Calculated properties

Task: estimate the MS2 result for rhombohedral FrRb2Ag3As2 in R-3m, No. 166.
Answer: V/N 31 Å^3/atom

Task: estimate the DFT-PBEsol result for trigonal KGeP in P3m1, No. 156.
Answer: V/N 25 Å^3/atom

Task: estimate the DFT-PBEsol result for orthorhombic NiAu2CuSn2 in Immm, No. 71.
Answer: V/N 17 Å^3/atom

Task: estimate the r2SCAN+D3(BJ) result for triclinic In2TeSe in P1, No. 1.
Answer: V/N 30 Å^3/atom

Task: estimate the DFT-PBEsol result for cubic CaIr3B in Pm-3m, No. 221.
Answer: V/N 14 Å^3/atom

Task: estimate the DFT-r2SCAN result for rhombohedral Cd3ZnSTe3 in R3m, No. 160 ((11-20)-plane biaxial strain: +3%).
Answer: V/N 32 Å^3/atom

Q: What does PET-OMat-S (machine-learned potential) give for trigonal SnGe4C7 in P3m1, No. 156?
A: The V/N is 12 Å^3/atom.

Q: What does DFT (LDA) give for Fe2CoSn3 in Cmmm?
A: The V/N is 16 Å^3/atom.

Q: What does DFT-r2SCAN give for In2AlNSb2 in P3m1 (at 4 GPa)?
A: The V/N is 24 Å^3/atom.

Q: What does TM give for trigonal Pt2ZnGa2 in P-3m1, No. 164?
A: The V/N is 16 Å^3/atom.

Task: estimate the r2SCAN+D3(BJ) result for monoclinic SnHfSSe3 in Cm, No. 8.
Answer: V/N 25 Å^3/atom

Measurements on MnSi (P213) find a volume of 11.82 Å³/atom (diffraction).
Task: estimate the DFT-PBEsol result for B20 MnSi.
Answer: V/N 11 Å^3/atom